| crystal | space group | system | method | remark | result | lab value |
|---|---|---|---|---|---|---|
| ilmenite CdTiO₃ | - | - | AM05 | - | calculated smallest direct gap 3.101 eV | CdTiO3 (R-3): band gap = 4.03 eV (film, 174.85 nm, UV-Vis transmission) |
| tetragonal VMoN | I4₁md | - | r2SCAN | - | heat of formation -0.68 eV per atom | - |
| B2 ScAg | - | - | r2SCAN | - | resistivity ρ at 300 K 19.2 μΩ·cm | - |
| trigonal Sc₃RhAu₂ | P-3m1 | - | PBEsol | - | bulk modulus B 126 GPa | - |
| tetragonal BaO₂ | I4/mmm | biaxial ε_∥ = -2.4%, (001) plane | PBEsol | - | calculated smallest direct gap 2.209 eV | - |
| LuScInN3 | I4mm | - | PBEsol | without LO-TO splitting | maximum zone-center phonon frequency (no LO-TO splitting) 574 1/cm | - |
| trigonal BaAlGeH | P3m1 | biaxial ε_∥ = +2%, (0001) plane | PBEsol | - | bulk modulus B 44 GPa | - |
| AlB2-type LuB₂ | P6/mmm | - | WC | - | density of electronic states g(E) within roughly 0.2 eV on either side of the Fermi level 0.287 states/eV per atom; average Fermi velocity 6.940 10⁵ m/s | - |
| rhombohedral AlNi | R-3m | - | LDA | - | mean atomic volume 11.8 Å³/atom | AlNi (Pm-3m): volume = 11.96 Å³/atom (diffraction) |
| cubic TiNbMoRh | F-43m | - | SevenNet-0 (machine-learned potential) | - | mean atomic volume 15.9 Å³/atom | - |
| B1 SrO | - | - | PBEsol | - | calculated smallest direct gap 3.236 eV | smallest direct gap = 5.79 eV (at X, at an unstated temperature, by optical measurements, on a single crystal) |
| tetragonal HfNbSi₂ | P4/mmm | - | PBEsol | - | orientationally averaged ρλ figure of merit 11.99 10⁻¹⁶ Ω m²; ρ_0λ within the basal plane 12.54 10⁻¹⁶ Ω m²; c-axis resistivity–mean free path product 11.02 10⁻¹⁶ Ω m²; polycrystalline Poisson's ratio ν (Hill average) 0.334 | - |